Simulation summary

Within r²SCAN-L, YbPd2 (Fd-3m) is found to have a volume of 18 Å³ per atom. The (001) face of RuO2 (ruthenium dioxide) (C2/m) (10.8 Å thin film) was studied in DFT-PBEsol, where its theoretical band gap equals 0.0 eV. In experiments on bulk RuO2 (P42/mnm), the band gap is 0 eV (a metal, no gap).